[r2SCAN] CsFe2Zn2As3 (P4mm): volume = 22.2 Å³/atom
[r2SCAN] CoSe (R3m): density = 7.20 g/cm³, cohesive energy = 3.80 eV/atom, states at Fermi level = 0.438 per eV per atom; vs measured: CoSe (NiAs type, P63/mmc): density 7.65 g/cm³; CoSe (P63/mmc): cohesive energy 721 kJ/mol (heats of formation)
[r2SCAN] K2MnS2 (Ibam): volume = 26.7 Å³/atom; vs measured: volume 27.06 Å³/atom (diffraction)
[r2SCAN] VIrPt2 (P4/mmm), no spin: volume = 14.3 Å³/atom